{"formula": "CuPd2Rh", "sg": "R3m", "xc": "DFT (r2SCAN)", "V/N [Å³ per atom]": 14.0}
{"formula": "C20H18N2O8", "sg": "P-1", "experiment": "volume 9.98 Å³/atom (296 K, diffraction)", "xc": "r²SCAN+rVV10", "V/N [Å³ per atom]": 9.1}